Computed values

Calculations on ordered Rb0.5Li0.5Br (No. 71) with r2SCAN+D3(BJ)-ATM yield a volume of 30.8 Å³ per atom. Measurements on Rb0.5Li0.5Br (Cmcm) find a volume of 31.56 Å³/atom (diffraction).